Benchmark for CsAlCl4 (Pnma)

Volume: calculated: PBEsol 32.06 Å³/atom; r²SCAN 32.78 Å³/atom; r²SCAN+rVV10 31.05 Å³/atom; PET-OMat-S (machine-learned potential) 35.41 Å³/atom; HSE06 34.63 Å³/atom | measured: 32.35 Å³/atom (diffraction)
Highest zone-center phonon (calculated without LO-TO splitting): calculated: r²SCAN+rVV10 528 cm⁻¹ | measured: 503 cm⁻¹ (Raman)